crystal & symmetry & system & functional & mean atomic volume [Å3/atom] & experimental value \\
\hline
NaFeO2 & C2/m & +1% biaxial strain in the (001) plane & AM05 & 10.7 & unstrained NaFeO2 (Pna21): volume 13.60 Å³/atom (diffraction) \\